Formula; Symmetry; Method; Volume [Å³/atom]; observed
TbPo; Fm-3m, No. 225; r2SCAN+rVV10; 31.3; volume = 30.58 Å³/atom (diffraction)
Ba6Ga7O16; I-43d, No. 220; r²SCAN; 19.1; -
Y6Ni2Pt; Immm; r²SCAN; 24.0; -
Y2Sc6O; I4/mmm; r²SCAN; 23.8; -
anti-Th3P4-type Gd4Bi3; -; r2SCAN+rVV10; 29.9; -
Ti3Zn3N; Fd-3m, No. 227; r2SCAN+rVV10; 13.1; -
BaVTeO6; P-31c, No. 163; r2SCANh; 14.8; -
MgVO3; P-1, No. 2; r²SCAN; 10.0; MgVO3 (Cmmm): volume = 13.88 Å³/atom (diffraction)